Q: What does HSE06+D3(BJ) give for trigonal Se6Ti2Zr [P-3m1]?
A: The V/N is 21.4 A^3/atom.

Q: What does LDA (VWN) give for tetragonal NbPtSi2 [P4/nmm]?
A: The D(E) averaged from about 0.2 eV below to about 0.2 eV above EF is 0.509 states/eV per atom.

Q: What does r2SCAN give for V8Rh [I4/mmm] (+1.2% uniaxial strain along [001])?
A: The D(E) averaged from about 0.2 eV below to about 0.2 eV above EF is 1.096 states/eV per atom, the strain energy is 0.876 meV/atom and the tension-positive uniaxial stress is 2.469 GPa.

Task: estimate the HSE06 result for hexagonal Se2SnTa [P-6m2] (-2.25% uniaxial strain along [1-100], other dimensions held).
Answer: calculated energy band gap 0.00 eV

Task: estimate the HSE06 result for Ir3Si [P4/mmm].
Answer: calculated energy band gap 0.00 eV

Task: estimate the HSE06 result for Ni2PtAu9 [C2/m].
Answer: calculated energy band gap 0.00 eV

Task: estimate the r2SCAN result for orthorhombic BrH2I3Tl2 [Fmm2] (-0.5% biaxial strain in the (001) plane).
Answer: strain energy 0.147 meV/atom and average in-plane stress (tensile positive) -0.147 GPa

Q: What does PBEsol give for Ca2N2H [C2/c]?
A: The lowest q = 0 optical phonon frequency ν_opt (minus sign if imaginary) is 160.9 cm⁻¹.

Q: What does r2SCAN give for tetragonal Fe2GeSiY [I4mm] (+0.75% biaxial strain in the (001) plane) (remark: doubtful: it relaxed to a cell whose proportions differ from the given one's by over 8%)?
A: The magnetization M is 1.02 Bohr magnetons per atom.

Q: What does HSE06+D3(BJ) give for monoclinic AlInSe3 [C2/m]?
A: The calculated minimum direct energy gap is 1.691 eV, the G_VRH is 10.78 GPa, the polycrystalline Young's modulus (Hill) is 29.22 GPa and the Poisson's ratio (Voigt–Reuss–Hill average) is 0.355.

Task: estimate the PET-MAD-S 1.6 (machine-learned potential) result for TlMgInCl6 [P312].
Answer: B0 20 GPa

Task: estimate the MACE-MPA-0 (machine-learned potential) result for orthorhombic Hf2Mo [Cmcm] (+2% uniaxial strain along [010]).
Answer: V/N 20.0 A^3/atom

Q: What does PBEsol give for cubic Br3ClRb4 [Pm-3m] (remark: without LO-TO splitting)?
A: The maximum zone-center phonon frequency (no LO-TO splitting) is 97 cm⁻¹.

Task: estimate the PBEsol result for orthorhombic Pb3S2Se2Sn [Cmmm].
Answer: formation energy -0.52 eV atom⁻¹

Task: estimate the PBEsol result for SrPb3S4 [R-3m] (+0.5% uniaxial strain along [1-100]).
Answer: lowest q = 0 optical phonon frequency ν_opt (minus sign if imaginary) 37.03 cm⁻¹

In experiments on GeO2 (P42/mnm) at ambient pressure, the volume is 9.20 Å³/atom (diffraction).
Task: estimate the HSE06+D3 result for orthorhombic GeO2 [Ibam] (at 6 GPa).
Answer: V/N 11.9 A^3/atom